Simulation summary

With r2SCAN+rVV10 with HSE06 band edges, we obtain for TiGe2(010) on top of SrS(100) (remark: this method failed a lab check: a barrier's change between two metals on one substrate) an electron barrier of 0.885 eV and a hole barrier of 2.53 eV.
With r2SCAN with HSE06 band edges, we obtain for a Cr/BeTe(001) Schottky junction (remark: this method failed a lab check: a barrier's change between two contacts on one III–V crystal; this method failed a lab check: a barrier's change between two nitrides or other such compounds on Si or Ge) an electron barrier of 2.32 eV and a hole barrier of 0.0872 eV.
With r2SCAN, we obtain for an In2Zr6N(100) slab in Fm-3m a surface energy of 1.56 J/m².
Calculations on a Ba gate electrode on a-HfO2 with r2SCAN (remark: a learned potential made the glass) yield a work function of the parted electrode of 2.31 eV.
Calculations on an OsReZr3Si2(114) slab in I41md with r2SCAN yield a surface energy of 1.70 J/m².
Calculations on the PbHf0.25Ti0.75O3/KTa0.5Sb0.5O3 heterojunction, (001) orientation, at the in-plane lattice constant of BaHf0.25Ti0.75O3 with a dielectric-dependent hybrid + spin-orbit coupling (remark: this method failed a lab check: barrier for electrons) yield an electron barrier from the first layer into the second of 0.823 eV.
With r2SCAN+rVV10 with HSE06 band edges, we obtain for F-43m ZnSe(111)A on P-3m1 La2O2S(0001) a valence offset (film less substrate) of 1.35 eV and a conduction offset (film less substrate) of -0.395 eV.
Calculations on P63mc BeO(11-20) on R-3m RbHoSe2(10-14) with r2SCAN+rVV10 yield a work of separation of 0.376 J/m², a shortest distance across of 2.55 Å and an interface dipole of 0.376 eV.
With r2SCAN+rVV10, we obtain for the V2B3(010)/AlN(10-10) interface (remark: this method failed a lab check: work of separation) a work of separation of 2.79 J/m².
Calculations on the PtSi(100)/Ni3Sn4(20-1) interface with r2SCAN+rVV10 yield a work of separation of 2.64 J/m², a shortest distance across of 2.16 Å and a contact potential of 0.630 eV.
Calculations on P42/mnm RuO2(100) on Cmcm Hf3AlN(010) with r2SCAN+rVV10 yield a work of separation of 7.19 J/m², a shortest distance across of 2.00 Å and a contact potential of 1.46 eV.
Experimentally, TeO3 (R-3c) has a formation enthalpy of -348 kJ/mol (298 K). With r2SCAN+rVV10, we obtain for TeO3 in P-31c a formation energy of -0.97 eV per atom.
Calculations on I41/amd Sn(110) on Fm-3m MgO(100), fit 2 with r2SCAN+rVV10 (remark: this method failed a lab check: work of separation) yield a work of separation of 0.381 J/m².
Calculations on 1L-ZrS2/1L-CdPSe3 with HSE06 with r2SCAN's spin-orbit shift yield a calculated lower sheet's gap of 2.37 eV and a calculated upper sheet's gap of 1.98 eV.
With r2SCAN+rVV10, we obtain for Fm-3m LiBr(110) on I4mm BaSrTi2O6(100) [perovskite (110)], fit 3 a work of separation of 1.18 J/m², a shortest distance across of 1.80 Å and an interface dipole of -0.203 eV.
In the lab, GaLaO3 (Pnma) shows a bulk modulus of 165 GPa (second-order Birch-Murnaghan fit to published V-P data). With r2SCAN, we obtain for orthorhombic perovskite GaLaO3 a bulk modulus of 180 GPa.
With r2SCAN+rVV10 with HSE06 band edges, we obtain for NaCl(110) on InSe(0001) (P63/mmc) a valence offset (film less substrate) of -1.95 eV and a conduction offset (film less substrate) of 3.62 eV.
Calculations on the NaCl(110)/SiC(110) (F-43m) interface, coincidence cell 2 with r2SCAN+rVV10 yield a work of separation of 0.689 J/m², a shortest distance across of 2.35 Å and an interface dipole of -2.08 eV.
With r2SCAN, we obtain for NiSi on InAs(110) an interface energy of 1.18 J/m².
With r2SCAN+rVV10, we obtain for the SnO2(100)/K2S3(110) interface a work of separation of 0.570 J/m², a shortest distance across of 2.49 Å and an interface dipole of 2.26 eV.
With r2SCAN+rVV10 with HSE06 band edges, we obtain for P3221 SiO2(10-10) on R3c BiAlO3(11-20) a valence offset (film less substrate) of -1.59 eV and a conduction offset (film less substrate) of 2.60 eV.
Calculations on Tl2Ge2O7 in Fd-3m with HSE06 yield a least vertical distance from the electrons' band to the next, near its edge, in HSE06, up to 5 eV of 3.20 eV.
Calculations on the ZrB2(10-11)/monoclinic ZrO2(11-1) interface with r2SCAN+rVV10 yield a shortest distance across of 1.46 Å and an interface dipole of -0.0754 eV.
With r2SCAN+rVV10 with HSE06 band edges, we obtain for Fm-3m TaC(100) on P42/mnm ZnSb2O6(100) (remark: this method failed a lab check: a barrier's change between two metals on one substrate) an electron barrier of -0.339 eV and a hole barrier of 3.15 eV.
With r2SCAN+rVV10 with HSE06 band edges, we obtain for I-42d AgAlTe2(103) on P63/mmc WSe2(0001) a valence offset (film less substrate) of -0.234 eV and a conduction offset (film less substrate) of 0.313 eV.
Calculations on the bcc W(110)/ScAl3N4(010) [wurtzite (11-20)] interface with r2SCAN+rVV10 yield a shortest distance across of 1.94 Å and an interface dipole of 1.73 eV.
Calculations on Fm-3m CaF2(111) on F-43m BAs(111)A, fit 3 with r2SCAN+rVV10 with HSE06 band edges yield a valence offset (film less substrate) of -6.07 eV and a conduction offset (film less substrate) of 1.67 eV.
Calculations on Ba5As3Br in P63/mcm with r2SCAN+rVV10 yield a bulk modulus of 34 GPa.
With r2SCAN, we obtain for Pb3Hf5 in P63/mcm a net magnetic moment of 0.00 μB per atom.
With r2SCAN+rVV10, we obtain for the Nb(110)/AlN(10-10) interface (remark: this method failed a lab check: work of separation) a work of separation of 2.74 J/m².
With r2SCAN+rVV10, we obtain for Fm-3m NaCl(100) on F-43m BP(100), fit 2 a work of separation of 0.179 J/m².
Calculations on the InP(110)/NbFeSb(110) interface with r2SCAN+rVV10 yield a work of separation of 2.50 J/m², a shortest distance across of 2.21 Å and an interface dipole of 0.117 eV.